{"formula": "orthorhombic BaPdGe3", "sg": "Fmm2", "xc": "vdW-DF2", "cell volume per atom [Å³/atom]": 25}
{"formula": "tetragonal boron antimonide", "sg": "P4_2/mnm", "xc": "MACE-MPA-0+D3(BJ) (machine-learned potential)", "cell volume per atom [Å³/atom]": 19}
{"formula": "orthorhombic InB3Sb2As2", "sg": "Amm2", "case": "-3% biaxial strain in the (001) plane", "xc": "MACE-MPA-0 (machine-learned potential)", "cell volume per atom [Å³/atom]": 19}
{"formula": "MnPd2Sn", "sg": "Fm-3m", "xc": "r²SCAN+rVV10", "cell volume per atom [Å³/atom]": 16, "experiment": "volume 16.25 Å³/atom (diffraction)"}